Simulation summary

formula, space group, experimental value, functional, atomic volume [Å³ per atom]
tetragonal Au2Ho, "I4/mmm, tetragonal", volume 20.15 Å³/atom (diffraction), r2SCAN+D4, 20
monoclinic O3Sm2, -, volume 14.97 Å³/atom (diffraction), optB88-vdW, 15